Calculated properties

At the r2SCAN meta-GGA level, Mn substituting for Zn in chalcopyrite ZnSnAs2 (I-42d) (1 in 8) shows a calculated maximum gap around the Fermi energy of 0.202 eV and a calculated E_gap (HOMO-LUMO) of 0.202 eV. Experimentally, undoped ZnSnAs2 (I-42d) has a band gap of 0.7 eV.

At the HSE06 hybrid DFT level, ordered Cd0.875Hg0.125Se0.875Te0.125 (P3m1) shows a calculated maximum gap around the Fermi energy of 0.662 eV and a calculated E_gap (HOMO-LUMO) of 0.662 eV.

According to HSE06 hybrid DFT, a neutral Ge-on-Si antisite (next to 3 Ge and 1 Si) in SnGe8Si3 (Cm) (24-atom cell) has a calculated maximum gap around the Fermi energy of 0.698 eV and a calculated E_gap (HOMO-LUMO) of 0.698 eV.

According to PBE0, the point defect Bi_Sb (site 1 of 3) in LiSb3O4Cl2 (Amm2) (1 in 9) has a calculated maximum gap around the Fermi energy of 3.627 eV and a calculated E_gap (HOMO-LUMO) of 3.627 eV.

At the DFT (PBEsol) level, the point defect Po_Se (next to 1 Be) in MgBeSe2 (Cm) (1 in 24) shows a calculated maximum gap around the Fermi energy of 2.190 eV and a calculated E_gap (HOMO-LUMO) of 2.190 eV.

At the RS-DDH level, Mg2PdO4 (Imma) shows a calculated maximum gap around the Fermi energy of 2.819 eV and a calculated E_gap (HOMO-LUMO) of 2.819 eV.

According to HISS, the point defect Bi_Si (site 1 of 2) in two-layer pseudowollastonite (CaSiO3) (1 in 6) (remark: doubtful) has a calculated maximum gap around the Fermi energy of 3.141 eV.

At the vdW-DF-cx level, the neutral point defect V_Si (site 2 of 2) in ordered Zr0.5Ti0.5PtSi (P-4m2) (48-atom cell) shows a calculated maximum gap around the Fermi energy of 0.318 eV and a calculated E_gap (HOMO-LUMO) of 0.113 eV.

At the HISS level, the point defect Al_In (site 1 of 2) in CsInBr3 (R-3) (1 in 6) shows a calculated maximum gap around the Fermi energy of 1.864 eV and a calculated E_gap (HOMO-LUMO) of 1.864 eV.

At the HSE06 hybrid DFT level, Cs2MoCl4I2 (I4/mmm) (remark: doubtful) shows a calculated maximum gap around the Fermi energy of 1.271 eV.

At the vdW-DF2 level, the neutral point defect V_Se (site 2 of 2) in KBiSe2 (R3m) (28-atom cell) shows a calculated maximum gap around the Fermi energy of 0.753 eV and a calculated E_gap (HOMO-LUMO) of 0.753 eV. As measured, undoped KBiSe2 (R-3m) has a band gap of 1.09 eV (powder, diffuse reflectance).

According to PBEsol+U, the point defect Zn_Al (site 2 of 2) in Ga2AlAs3 (P3m1) (1 in 6) has a calculated maximum gap around the Fermi energy of 0.661 eV and a calculated E_gap (HOMO-LUMO) of 0.000 eV.

According to HSE06 hybrid DFT, the point defect Ir_Ta in Ba3SrTa2O9 (P-3m1) (1 in 4) has a calculated maximum gap around the Fermi energy of 2.002 eV, a calculated E_gap (HOMO-LUMO) of 1.281 eV, a total spin magnetic moment of the cell of 2 Bohr magnetons and a largest single-site spin moment (m_max) of 1.013 Bohr magnetons.

At the DSH level, tetragonal SrTiO3 (I4/mcm) shows a calculated maximum gap around the Fermi energy of 4.377 eV and a calculated E_gap (HOMO-LUMO) of 4.377 eV. In the lab, it shows a band gap of 3.25 eV (perovskite, single crystal, 8 K, time-gated photoluminescence).

According to DD-r2SCANH, the point defect Hf_Nb (site 2 of 2) in BiNbO4 (P-1) (1 in 4) has a calculated maximum gap around the Fermi energy of 2.548 eV, a calculated E_gap (HOMO-LUMO) of 1.149 eV, a total spin magnetic moment of the cell of 1 Bohr magnetons and a largest single-site spin moment (m_max) of 0.207 Bohr magnetons. Experiment gives BiNbO4 (P-1) an optical gap of 3.36 eV (at an unstated temperature, by diffuse reflectance, on a polycrystal).

According to HSE06 hybrid DFT, the point defect Hf_Sn in Cu2ZnSnSe4 (I-42m) (1 in 5) has a calculated maximum gap around the Fermi energy of 0.985 eV and a calculated E_gap (HOMO-LUMO) of 0.985 eV. Experimentally, undoped Cu2ZnSnSe4 (I-4) has a band gap of 1.0 eV.

According to HSE06 hybrid DFT, the point defect O_S (site 2 of 3) in InPS3Se (P1) (1 in 18) has a calculated maximum gap around the Fermi energy of 3.188 eV and a calculated E_gap (HOMO-LUMO) of 3.188 eV.

At the HSE06 hybrid DFT level, the point defect Ir_Ag in AgCu2PS4 (Pmn2_1) (1 in 4) shows a calculated maximum gap around the Fermi energy of 1.183 eV, a calculated E_gap (HOMO-LUMO) of 1.183 eV, a total spin magnetic moment of the cell of 2 Bohr magnetons and a largest single-site spin moment (m_max) of 0.982 Bohr magnetons.

At the PBE0-1/3 level, the neutral point defect Te_Zn (site 2 of 2) in ordered Hg0.5Zn0.5Te (C222) (24-atom cell) shows a calculated maximum gap around the Fermi energy of 1.590 eV and a calculated E_gap (HOMO-LUMO) of 1.590 eV.

At the HSE06 hybrid DFT level, the point defect Al_Mg in BaMgSi (Pnma) (1 in 8) shows a calculated maximum gap around the Fermi energy of 0.244 eV and a calculated E_gap (HOMO-LUMO) of 0.000 eV.

According to r2SCAN meta-GGA, V substituting for Sn in BaAu2SnS4 (C2221) (1 in 4) has a calculated maximum gap around the Fermi energy of 0.585 eV and a calculated E_gap (HOMO-LUMO) of 0.585 eV.

According to HISS, the point defect Fe_V in VSe (Cmcm) (1 in 16) has a calculated maximum gap around the Fermi energy of 3.391 eV, a calculated E_gap (HOMO-LUMO) of 3.391 eV, a total spin magnetic moment of the cell of 1 Bohr magnetons and a largest single-site spin moment (m_max) of 3.664 Bohr magnetons.

At the DFT (PBEsol) level, a neutral Zn vacancy (site 2 of 6) in Zn2SSe (Cm) (24-atom cell) shows a calculated maximum gap around the Fermi energy of 1.460 eV and a calculated E_gap (HOMO-LUMO) of 0.000 eV.

According to HSE06 hybrid DFT, ordered CdS0.4Se0.6 (I-4m2) has a calculated maximum gap around the Fermi energy of 1.649 eV and a calculated E_gap (HOMO-LUMO) of 1.649 eV.

At the HSE06 hybrid DFT level, In substituting for Mg in MgCd3S4 (P3m1) (1 in 4) shows a calculated maximum gap around the Fermi energy of 1.975 eV and a calculated E_gap (HOMO-LUMO) of 0.000 eV.

At the optB88-vdW level, the point defect Mn_Re in a sheet of ReOF2 (1 in 8) (remark: doubtful: the moment doesn't fit the electron count, so bands are partly filled on this k-mesh) shows a calculated maximum gap around the Fermi energy of 0.416 eV and a calculated E_gap (HOMO-LUMO) of 0.000 eV.

At the r2SCAN meta-GGA level, Hg2Zn2S3Se (Pm) shows a calculated maximum gap around the Fermi energy of 0.683 eV and a calculated E_gap (HOMO-LUMO) of 0.683 eV.

At the DFT-LDA level, CuBS2 (I-42d) shows a calculated maximum gap around the Fermi energy of 1.821 eV and a calculated E_gap (HOMO-LUMO) of 1.821 eV. Experiment gives it a band gap of 3.61 eV (powder, UV-Vis diffuse reflectance).

At the BEEF-vdW level, Cs2CaCd2Te4 (C2/m) shows a calculated maximum gap around the Fermi energy of 1.617 eV and a calculated E_gap (HOMO-LUMO) of 1.617 eV.

At the r2SCAN+rVV10 level, the neutral point defect V_Cd in ordered Cd0.5Zn0.5S0.25Se0.75 (Amm2) (32-atom cell) (remark: doubtful: the moment doesn't fit the electron count, so bands are partly filled on this k-mesh) shows a calculated maximum gap around the Fermi energy of 1.296 eV and a calculated E_gap (HOMO-LUMO) of 0.000 eV.

At the rev-vdW-DF2 level, rock-salt PbSe (Fm-3m) shows a calculated maximum gap around the Fermi energy of 0.326 eV and a calculated E_gap (HOMO-LUMO) of 0.326 eV. In experiments on PbSe (Fm-3m), the band gap is 0.26 eV (295 K, optical absorption edge).

According to evGW@r2SCAN, the neutral point defect Zr_Ti in ZrTi2O6 (C2) (36-atom cell) has a calculated maximum gap around the Fermi energy of 7.619 eV and a calculated E_gap (HOMO-LUMO) of 7.619 eV.